compound, symmetry, case, theory, remark, computed minimum direct band gap [eV], experimental value
NbTaLi2O6, "P4/m, no. 83", at a pressure of 4 GPa, HSE06@PBE, -, 4.202, -
Zn3CdMg2O6, "Pmmm, no. 47", ε_biax = +0.8% in the (001) plane, r²SCAN, -, 1.893, -
YAgTi2O6, Pmn21, -, LDA+U, -, 1.444, -
Mg2BaP2, "P-3m1, no. 164", -, WC, -, 1.675, -
SnCd2Br6, -, "two-dimensional (2D) nanosheet, using the Mg2SnBr6 cell parameters", PBE, -, 2.821, -
ordered In0.5Ga0.5As, "P3m1, no. 156", -, B3LYP, "doubtful: the run may have ended in a false, metastable or unconverged electronic or spin state", 0.559, "In0.5Ga0.5As (alloy, F-43m): band gap 0.72 eV (polycrystal, 300 K, direct, n = 5e16 to 2.5e18 cm-3, photoconductivity)"
SnO2 (tin dioxide), "I4/m, no. 87", -, PBEsol, -, 2.051, SnO2 (P42/mnm): band gap 3.7 eV (n-type)
ordered In0.75Al0.25N, "R3m, no. 160", using the In3GaN4 cell parameters, HSE06, -, 1.055, -
zinc-blende BP, F-43m, -, GW (G0W0@PBE), -, 4.285, "BP (F-43m): smallest direct gap 4.25 eV (film, photo- and electroreflectance)"
ordered Ge0.25Si0.75O2, "P-4, no. 81", ε_biax = +1% in the (001) plane, HSE06@PBE, -, 7.167, -
ZrHfBa2O6, "Fm-3m, no. 225", at a pressure of 6 GPa, HSE06@PBE, -, 5.207, -
cubic tungsten trioxide, -, under uniaxial strain of -2% in the [001] direction, rev-vdW-DF2, -, 1.752, "unstrained WO3 (P21/c): smallest direct gap 3.5 eV (direct optical gap, photoelectrochemical)"
Pb2SrP2O8, R-3m, -, LDA, -, 3.899, -
SnZrO4, "C2, no. 5", ε_biax = +1.5% in the (001) plane, HSE06@PBE, -, 4.279, -
Cs2Pt (cesium platinide), "P63/mmc, no. 194", -, LDA, -, 1.866, -
GaCuCl4, "Cmmm, no. 65", -, PBE+D3, doubtful: the gap is so narrow that the bands may be crossed or inverted, 0.084, -
Zn2CdMgS4, "P3m1, no. 156", under uniaxial strain of -3% in the [0001] direction, PBE0@PBE, -, 3.570, -
WTeO6, Pmma, -, PBEsol, doubtful: the gap is so narrow that the bands may be crossed or inverted, 0.113, -
NbAlN2Br2, "Pm, no. 6", -, PBE0@PBE, -, 3.982, -
Al2GaSb2As, "P3m1, no. 156", ε_biax = +1% in the (10-10) plane, revPBE, doubtful: the gap is so narrow that the bands may be crossed or inverted, 0.033, -
Ga5InN6, "P3m1, no. 156", ε_biax = +3% in the (0001) plane, HSE06@PBE, -, 1.886, -
GeSb2SeTe3, "R3m, no. 160", "-1.5% (0001) biaxial strain, out-of-plane dimension fixed", rVV10, -, 0.192, -
ideal β-cristobalite germanium dioxide, "Fd-3m, no. 227", -, HSE06, -, 5.188, "GeO2 (rutile, P42/mnm): band gap 4.68 eV (10 K, optical absorption)"
AlInPSb, "Pmm2, no. 25", under uniaxial strain of -1.2% in the [001] direction, GW (G0W0@PBE), -, 0.713, -
galena (lead sulfide), -, at a pressure of 3 GPa, GW (G0W0@PBE), -, 0.477, "PbS (rocksalt, Fm-3m) at ambient pressure: smallest direct gap 0.41 eV (300 K, direct)"
Zn2Ge2AsP3, "C2, no. 5", at a pressure of 6 GPa, PBE+D3, -, 1.185, -
Mg2TiSiO6, R3, -, r²SCAN, -, 3.882, -
SnGe3Si8, "P3m1, no. 156", ε_biax = -1.2% in the (0001) plane, r²SCAN, doubtful: the gap is so narrow that the bands may be crossed or inverted, 0.449, -
In3Sc3YN7, "R3m, no. 160", -, PBE, -, 1.345, -
In5SbSe9, -, two-dimensional (2D) nanosheet, HSE06@PBE, -, 1.563, -
SnSi2Ge3, "C222, no. 21", ε_biax = +1% in the (001) plane, GLLB-SC, -, 0.686, -
Be4TeO7, F-43m, at 12 GPa, GW (G0W0@PBEsol), -, 4.679, -